Simulation summary

Q: What does HSE06@PBE give for CdI2-type MgBr2 (P-3m1) (biaxial ε_∥ = -1%, (0001) plane)?
A: The calculated smallest direct gap is 5.697 eV.
In the lab, unstrained MgBr2 (P-3m1) shows a band gap of 8.2 eV.

Task: estimate the DFT (PBE) result for Pb2SnTiO6 (P4/mmm).
Answer: calculated smallest direct gap 1.880 eV

Q: What does HSE06 hybrid DFT give for Sr2TiSnO6 (P4/mmm)?
A: The calculated smallest direct gap is 4.611 eV.

Q: What does HSE06 hybrid DFT give for a two-dimensional (2D) nanosheet of SnSSe?
A: The calculated smallest direct gap is 1.911 eV.

Task: estimate the PBE+rVV10L result for K2Ge2Se5 (P21/m) (strained +4.5% in shear between [001] and [010]).
Answer: calculated smallest direct gap 1.764 eV

Task: estimate the mBJ result for LaScO3 (P3m1).
Answer: calculated smallest direct gap 4.761 eV
As measured, LaScO3 (Pnma) has a band gap of 6.0 eV (onset of optical conductivity).

Q: What does DFT (PBEsol) give for ZrS2 (I-42d)?
A: The calculated smallest direct gap is 2.188 eV.

Q: What does r2SCAN meta-GGA give for InGa3O6 (Cm) (at 1.5 GPa)?
A: The calculated smallest direct gap is 2.535 eV.
Measurements on In0.5Ga1.5O3 (alloy, monoclinic beta-Ga2O3 type (dominant), C2/m) find a band gap of 4.55 eV (film).